DFT results

AgAsCO (space group P2$_1$/m, No. 11) by LDA → calculated energy gap 0.56 eV
ZrScAg8 (space group P4/m) by PET-OMat-S (machine-learned potential) → Hill shear modulus 34.41 GPa, VRH-averaged elastic modulus E 92.51 GPa, ω$_{max}$(Γ) of the simulation cell 204.0 1/cm, excess enthalpy over a mechanical mixture of I4/m ZrAg$_4$ and I4/m ScAg$_4$ -4.371 meV/atom, ν$_{VRH}$ 0.344, longitudinal sound speed in the polycrystalline material 3.995 km s⁻¹
Ag$_2$CdSnBr$_6$ (space group R3, No. 146) by PET-MAD-S 1.6 (machine-learned potential) → heat of formation -0.82 eV/atom
PdCu$_4$ (space group I4/m, No. 87) by OFR2 → heat of formation -0.06 eV/atom
Cd$_2$SSe (space group I4$_1$/amd, No. 141) by CHGNet 0.3.0 (machine-learned potential) (remark: without LO-TO splitting) → highest phonon wavenumber at q = 0 (without LO–TO splitting) 155 1/cm
CaMg$_6$Y (space group P4/mmm, No. 123) by PBEsol → e-ph resistivity at 300 K (I ∥ ab) 19.57 uOhm cm, phonon-induced electrical resistivity in the c direction at 300 K 16.01 uOhm cm, electron-phonon coupling constant λ 0.323, electronic MFP λ$_e$ (T = 300 K) 7.661 nm
Sb2Se2Te (space group R3m), +2.4% uniaxial strain along [1-100], other dimensions held by rVV10 → strain energy E$_s$ 4.207 meV/atom, uniaxial stress (+ tensile, − compressive) 1.817 GPa
MgAl$_2$Se$_4$ (space group I$\bar{4}$, No. 82) by PBEsol → m$_e$* 0.23 mₑ
InGa$_2$As$_2$Sb (space group Cm, No. 8) by r2SCAN → heat of formation -0.29 eV/atom
Cd$_3$N$_2$ (space group C2/m, No. 12), with the lattice vectors of Ca$_3$N$_2$ by r2SCAN → mean NN distance 2.235 angstrom, mean first-shell distance at the Cd site 2.550 angstrom
Ra$_2$SrHf$_2$O$_7$ (space group I4/mmm, No. 139) by PBEsol → Hill shear modulus 65.81 GPa, VRH-averaged elastic modulus E 168.4 GPa, elastic tensor component C$_{11}$ 274.0 GPa, elastic tensor component C$_{12}$ 68.90 GPa, elastic tensor component C$_{13}$ 64.75 GPa
Mo, under uniaxial strain of -1% in the [110] direction by LDA → average volume per atom 15.1 Å³/atom [expt.: unstrained Mo (Im-3m): volume 15.59 Å³/atom (diffraction)]
SnGe$_9$ (space group Cm, No. 8) by r2SCAN → lowest optical phonon frequency at Γ (imaginary shown as negative) 59.21 1/cm
CrAsSiO (space group P4/nmm) by PBEsol → average volume per atom 17.2 Å³/atom
KAgC2 (space group P4/mmm), -2.25% biaxial strain in the (110) plane by PBEsol → strain energy E$_s$ 14.47 meV/atom, average in-plane normal stress (+ tensile, − compressive) -4.671 GPa
HfZr$_2$C$_3$ (space group P3m1, No. 156), +1.6% isotropic strain within the (0001) plane by SevenNet-l3i5 (machine-learned potential) → lowest optical phonon frequency at Γ (imaginary shown as negative) 80.15 1/cm